Computed values

## Zn+Ge co-substituted GaN in the zinc blende structure (cation site fractions: Zn 4.17%, Ge 4.17%), zero pressure, one Ga44Zn2Ge2N48 SQS
PBEsol results
remark: not checked against measurements
a lattice parameter: 4.499 Å

## Ga+La co-substituted AlN in the zinc blende structure (cation site fractions: Ga 16.7%, La 16.7%), zero pressure, one Al32Ga8La8N48 SQS
PBEsol results
remark: not checked against measurements
a lattice parameter: 4.577 Å

## rutile TiO2 with 4 interstitial H and 1 Ti vacancy in 16 formula units, lowest-energy configuration found, relaxed to zero stress, space group P1, parent rutile axes with a ≤ b
LDA results
remark: not checked against measurements; the rutile cell can't hold a distortion that may lower it
unit cell parameter a: 4.563 Å
b-axis length: 4.575 Å
lattice constant c: 2.917 Å
V per formula unit: 30.45 Å3
largest absolute difference between a cell angle and 90°: 0.5 °

## Nb3B4 [Immm, orthorhombic]
PBEsol results
unit-cell parameter a: 3.1309 Å
cell length b: 3.2798 Å
lattice constant c: 14.0311 Å
measured: a = 3.137, b = 3.305, c = 14.82 Å (diffraction, on the paper's own axes)

## perovskite BaTiO3 where K substitutes for 4 Ba and Nb substitutes for 4 Ti, per 8 formula units, monoclinic Cc, single special quasirandom structure at zero stress, pseudocubic axes a ≤ b ≤ c
r2SCAN+rVV10 results
remark: not checked against measurements
unit cell parameter a: 4.004 Å
b-axis length: 4.012 Å
lattice constant c: 4.012 Å
V per formula unit: 64.44 Å3
mean octahedron–anion–octahedron bond angle: 175.6 °
largest absolute difference between a cell angle and 90°: 0.1 °

## layered hexagonal (held flat) Zn0.67Mg0.33O with Sr on 4.17% of the cation sites, stress-free, one quasi-random Zn30Mg16Sr2O48 cell
r²SCAN results
remark: not checked against measurements
a lattice parameter: 3.476 Å
c: 4.404 Å

## BaZrO3 perovskite (2 Al_Zr + 1 O vacancy per 8 f.u.), lowest-energy arrangement found, fully relaxed cell, space group Amm2, pseudocubic a ≤ b ≤ c
r2SCAN+rVV10 results
remark: not checked against measurements; its symmetry isn't settled
unit cell parameter a: 4.105 Å
b-axis length: 4.105 Å
lattice constant c: 4.182 Å
V per formula unit: 70.48 Å3
mean octahedron–anion–octahedron bond angle: 175.4 °

## Gd-substituted GaN in the layered hexagonal phase, kept flat, with Gd at 33.3% cation-site occupancy, wz (0001) in-plane lattice, ε_∥ = +1%, 1 SQS, Ga32Gd16N48
LDA results
remark: not checked against measurements
a lattice parameter: 3.407 Å
c: 5.097 Å

## (Na, Ga)-codoped ZnO in the rocksalt structure (8.33% and 8.33% of cation sites, respectively), zero pressure, one Zn40Na4Ga4O48 SQS
PBEsol results
remark: not checked against measurements
a lattice parameter: 4.279 Å

## wurtzite AlN co-doped with Be (4.17% of cation sites) and Ti (4.17% of cation sites), zero pressure, one Al44Be2Ti2N48 SQS
HSE06 results
remark: not checked against measurements
a lattice parameter: 3.105 Å
c: 4.950 Å

## sphalerite-type Al0.67Sc0.33N with As on 8.33% of the anion positions, zero pressure, one Al32Sc16N44As4 SQS
PBEsol results
remark: not checked against measurements
a lattice parameter: 4.622 Å

## Ge_Mg + V_Mg co-doped rocksalt MgO (2 and 2 per 16 f.u.), most stable configuration found, fully relaxed, P4mm symmetry, pseudocubic a ≤ b ≤ c
PBEsol results
remark: not checked against measurements
unit cell parameter a: 4.151 Å
b-axis length: 4.222 Å
lattice constant c: 4.222 Å
V per formula unit: 18.50 Å3

## P-doped layered hexagonal Al0.75Sc0.25N, held flat, with P on 4.17% of anion sites, zero pressure, one Al36Sc12P2N46 SQS
r2SCAN+rVV10 results
remark: not checked against measurements
a lattice parameter: 3.418 Å
c: 4.336 Å

## Mg+W co-substituted AlN in the zinc blende structure (cation site fractions: Mg 12.5%, W 4.17%), zero pressure, one Al40Mg6W2N48 SQS
r²SCAN results
remark: not checked against measurements
a lattice parameter: 4.431 Å

## wurtzite ZnS with Ca on 8.33% of the cation sites, stress-free, one quasi-random Zn44Ca4S48 cell
LDA results
remark: not checked against measurements
a lattice parameter: 3.800 Å
c: 6.166 Å

## wurtzite AlN co-doped with Sr (25% of cation sites) and Sn (25% of cation sites), zero pressure, one Al24Sr12Sn12N48 SQS
HSE06 results
remark: not checked against measurements
a lattice parameter: 3.437 Å
c: 5.391 Å